{"compound": "K3CeP2S8", "space_group": "P21/c", "method": "DFT (PBEsol)", "volume per atom [A^3/atom]": 26, "measured": "volume 26.32 Å³/atom (diffraction)"}